{"formula": "Ga4P3As", "sg": "R3m", "xc": "HSE06", "calculated band gap [eV]": 2.04, "lab value": "GaP0.75As0.25 (alloy, F-43m): band gap = 2.12 eV (300 K, indirect, single-crystal epitaxial film, optical measurement)"}
{"formula": "BaNi2P2", "sg": "I4/mmm", "xc": "r²SCAN", "calculated band gap [eV]": 0.00, "lab value": "band gap = 0 eV (122 type, a metal, no gap)"}
{"formula": "BN", "sg": "P-6m2", "case": "(0001) in-plane biaxial strain of -3%", "xc": "HSE06@PBE", "calculated band gap [eV]": 5.84, "lab value": "unstrained BN (P-6m2): optical gap = 6.04 eV (deep-UV cryogenic micro-photoluminescence of the exciton)"}
{"formula": "SrSnP", "sg": "P4/nmm", "xc": "r²SCAN", "calculated band gap [eV]": 0.00, "lab value": "band gap = 0 eV (a metal, no gap)"}